First-principles data

With DFT-r2SCAN, we obtain for cubic aluminum titanium nitride AlTi3N4 (#221) a shear modulus G of 201 GPa and a Young's modulus of 489 GPa. With r²SCAN, intrinsic part, bands filled at 300 K, we obtain for Li2ThPd5 (I4/mmm) a σ_SH (r2SCAN, spin ∥ spin current) of 72 ħ/e S/cm and a σ_SH (r2SCAN) of 299 ħ/e S/cm. With DFT-r2SCAN, we obtain for monoclinic calcium cobalt silicide CaCoSi2 (111) (#11) (nonmagnetic calculation) a γ_surf of 1.30 J m-2. Calculations on Cu2BeGeS4 (I-42m) with DFT-r2SCAN yield a lattice thermal conductivity along the a axis at 300 K from the Boltzmann transport equation with r2SCAN of 9.55 W/m·K, a component of the lattice thermal conductivity tensor along b at 300 K (DFT-r2SCAN, BTE) of 9.55 W/m·K, a c-axis κ_lat at 300 K from first-principles Boltzmann transport (r²SCAN) of 8.74 W/m·K, a mean free path above which phonons carry half of the heat at 300 K (Boltzmann transport, r²SCAN) of 128.5 nm, an isotopically pure average lattice thermal conductivity at 300 K (r2SCAN, BTE) of 9.41 W/m·K and a τ_4ph⁻¹/τ_tot⁻¹ for heat-carrying modes (r2SCAN-BTE, T = 300 K) of 10.7 %. With DFT-r2SCAN, we obtain for Cu2CdGeTe3S (Cm) a lattice thermal conductivity along the a axis at 300 K from the Boltzmann transport equation with r2SCAN of 4.21 W/m·K, a component of the lattice thermal conductivity tensor along b at 300 K (DFT-r2SCAN, BTE) of 3.91 W/m·K, a c-axis κ_lat at 300 K from first-principles Boltzmann transport (r²SCAN) of 3.76 W/m·K, a mean free path above which phonons carry half of the heat at 300 K (Boltzmann transport, r²SCAN) of 112.7 nm, an isotopically pure average lattice thermal conductivity at 300 K (r2SCAN, BTE) of 3.88 W/m·K and a τ_4ph⁻¹/τ_tot⁻¹ for heat-carrying modes (r2SCAN-BTE, T = 300 K) of 13.2 %. With r²SCAN+rVV10, we obtain for tetragonal silver magnesium indium selenide AgMg2InSe4 (#121) a compression modulus of 52 GPa. With r²SCAN+U, we obtain for triclinic bismuth manganese iron oxide Bi4MnFe3O12 (#1) a largest atomic magnetic moment of 3.89 μ_B, a saturation magnetization of 0.05 T and an E(lowest non-FM order) − E(FM) of -138 meV per magnetic atom. With r²SCAN+rVV10, we obtain for tetragonal magnesium mercury selenide Mg3Hg2Se5 (#119) a maximum acousto-optical figure of merit n⁶p²/(ρv³) for longitudinal sound waves of 17.68 10⁻¹⁵ s³/kg, a maximum Brillouin figure of merit n⁷p²/(ρv) of 135 10⁻⁹ m² s/kg, a dn_avg/dP of -7.95 10⁻³ per GPa and a maximum stress-optic coefficient of 26.78 per TPa. With r²SCANh, we obtain for beta-NbON an atomic volume of 10.6 A^3/atom. Measurements on it find a volume of 10.65 Å³/atom (diffraction). With r²SCAN+rVV10, we obtain for 3R-MoS2 (R3m) a ρ_calc of 4.91 g/cm3, an E_hull (compound itself excluded from the hull) of -258 meV/atom and a cohesive energy of the solid of 5.04 eV atom⁻¹. Experimentally, it has a density of 5.0098 g/cm³ (3R, single crystal). Experimentally, MoS2 (P63/mmc) has a cohesive energy of 5.13 eV per atom (heats of formation). With DFT-r2SCAN, we obtain for monoclinic YTiO3F (#12) a ρ_calc of 4.16 g/cm3, an E_hull (compound itself excluded from the hull) of 38 meV/atom and a cohesive energy of the solid of 6.78 eV atom⁻¹. Calculations on tetragonal In2SbP (#122) with DFT-r2SCAN yield a shear modulus G of 28 GPa and a Young's modulus of 71 GPa.